Computed values

| Crystal | Symmetry | Case | Theory | Remark | Lowest direct Eg^QP (G0W0 from r2SCAN) [eV] | Difference between the direct and fundamental band gaps (G0W0 from r2SCAN) [eV] | expt. |
|---|---|---|---|---|---|---|---|
| CdBe4Te5 | I-4m2, #119 | start: r²SCAN | G₀W₀@r2SCAN | - | 2.92 | 0.00 | - |
| PrAlO3 | R-3c | start: r²SCAN | G₀W₀@r2SCAN | 4f levels left out | 6.50 | 0.12 | - |
| Zn2SeS | P-4m2, #115 | start: r²SCAN | G₀W₀@r2SCAN | - | 3.14 | 0.00 | - |
| Li2Mo3S4 | P1, #1 | start: r²SCAN | G₀W₀@r2SCAN | - | 2.11 | 0.11 | - |
| CdZn4Te5 | I-4, #82 | start: r²SCAN | G₀W₀@r2SCAN | - | 2.28 | 0.00 | - |
| NdIO5 | C2/c, #15 | start: r²SCAN | G₀W₀@r2SCAN | 4f levels left out | 3.95 | 0.19 | - |
| ZnGa2GeN4 | I-42m | start: r²SCAN | G₀W₀@r2SCAN | - | 3.25 | 0.00 | ZnGa2GeN4 (alloy, P63mc): band gap = 3.02 eV |
| Al2Te4O11 | P21/c | start: r²SCAN | G₀W₀@r2SCAN | - | 5.00 | 0.08 | - |
| K2PdO2 | Immm | - | G₀W₀@r2SCAN | - | 3.91 | 0.22 | - |
| CdAl4Sb4S | R3m, #160 | start: r²SCAN | G₀W₀@r2SCAN | - | 1.56 | 0.00 | - |
| cubic BaSnO3 | Pm-3m | start: r²SCAN | G₀W₀@r2SCAN | - | 3.57 | 0.46 | smallest direct gap = 3.1 eV (cubic perovskite, single crystal, optical transmission) |
| Ag3Hg2In3Te8 | P-4, #81 | start: r²SCAN | G₀W₀@r2SCAN | - | 0.52 | 0.00 | - |
| Mg2TiSn(SO4)6 | R3, #146 | start: r²SCAN | G₀W₀@r2SCAN | - | 5.85 | 0.08 | - |
| Ba3GaN3 | P6_3/m, #176 | start: r²SCAN | G₀W₀@r2SCAN | - | 1.12 | 0.10 | - |
| pyrite-type platinum diphosphide | - | start: r²SCAN | G₀W₀@r2SCAN | - | 2.05 | 0.40 | - |
| Sr3Ga2O6 | I4/mmm, #139 | start: r²SCAN | G₀W₀@r2SCAN | - | 4.17 | 0.74 | - |
| Sr2TeF2 | I4/mmm, #139 | start: r²SCAN | G₀W₀@r2SCAN | - | 4.55 | 0.39 | - |
| Ruddlesden-Popper Ba2ZrO4 | I4/mmm, #139 | start: r²SCAN | G₀W₀@r2SCAN | - | 5.37 | 0.18 | - |
| Ga2GeTe4 | I-4, #82 | start: r²SCAN | G₀W₀@r2SCAN | - | 1.66 | 0.93 | - |
| Pb3(SeO3)2I2 | C2/c, #15 | start: r²SCAN | G₀W₀@r2SCAN | - | 4.41 | 0.00 | - |
| Sr3Ga2N4 | C2/c, #15 | start: r²SCAN | G₀W₀@r2SCAN | - | 2.99 | 0.00 | - |
| α-Ga4GeO8 | - | start: r²SCAN | G₀W₀@r2SCAN | - | 5.14 | 0.03 | - |
| SrY2O4 (strontium yttrate) | Pnma, #62 | start: r²SCAN | G₀W₀@r2SCAN | - | 6.10 | 0.00 | band gap = 6.1 eV (vacuum-ultraviolet reflectance) |
| Al4SiC4 | P6_3mc, #186 | start: r²SCAN | G₀W₀@r2SCAN | - | 2.92 | 0.71 | smallest direct gap = 3.2 eV (hexagonal wurtzite-type Al4SiC4, phase modulated spectroscopic ellipsometry) |